VCuSi2 (space group C2) by r²SCAN -> atomic volume 12.4 Å³/atom
monoclinic SiB2 (space group C2/m), no spin by r²SCAN -> atomic volume 11.5 Å³/atom
hexagonal Mn2BiSb (space group P-6m2) by r²SCAN -> atomic volume 23.0 Å³/atom
orthorhombic Pd3InAs3 (space group Pca21) by r²SCAN+rVV10 -> atomic volume 17.8 Å³/atom
triclinic ZnSiO2 (space group P1) by r²SCAN -> atomic volume 15.1 Å³/atom
Ti(CO3)2 (space group R-3) by r²SCAN+rVV10 -> atomic volume 11.1 Å³/atom
monoclinic BiAuHfTe4 (space group Cm), no spin by r²SCAN+rVV10 -> atomic volume 31.7 Å³/atom
orthorhombic Mn3AlAs3 (space group Pnma) by r²SCAN+rVV10 -> atomic volume 18.3 Å³/atom
monoclinic YTaF8 (space group Pc) by r²SCAN+rVV10 -> atomic volume 12.2 Å³/atom
trigonal PtInS4 (space group P3) by r²SCAN+rVV10 -> atomic volume 22.6 Å³/atom
rhombohedral Sc2Si5Sb3 (space group R3m) by r²SCAN+rVV10 -> atomic volume 23.4 Å³/atom
monoclinic Co3AuO6 (space group P2/m) by r²SCAN+U -> atomic volume 13.1 Å³/atom
Cr3PtN (space group P-4m2) by r²SCAN -> atomic volume 12.4 Å³/atom
triclinic Cu3Si3B2 (space group P-1) by r²SCAN -> atomic volume 12.8 Å³/atom
tetragonal BaGe2As2 (space group P42mc) by r²SCAN -> atomic volume 26.9 Å³/atom [expt.: volume = 26.26 Å³/atom (diffraction)]
orthorhombic MgIn2SnO6 (space group Pcca) by r²SCAN+rVV10 -> atomic volume 12.2 Å³/atom
tetragonal Pt2ZnIn (space group I4/mmm) by r²SCAN+rVV10 -> atomic volume 15.7 Å³/atom
orthorhombic GaTiSbO6 (space group Fdd2) by r²SCAN+rVV10 -> atomic volume 10.6 Å³/atom
rhombohedral LTP by r²SCAN -> atomic volume 12.2 Å³/atom [expt.: volume = 12.11 Å³/atom (diffraction)]
rhombohedral Ni3Fe2GeO8 (space group R-3m) by r²SCAN+U -> atomic volume 10.2 Å³/atom
monoclinic Ni2CoMoO6 (space group Cc) by r²SCAN+U -> atomic volume 11.0 Å³/atom
orthorhombic MoCoB (space group Pnma) by r²SCAN -> atomic volume 10.1 Å³/atom [expt.: volume = 10.26 Å³/atom (diffraction)]
MgCuZn3 (space group P31) by r²SCAN -> atomic volume 14.6 Å³/atom
Zr2S5 (space group C2/m) by r²SCAN+rVV10 -> atomic volume 22.9 Å³/atom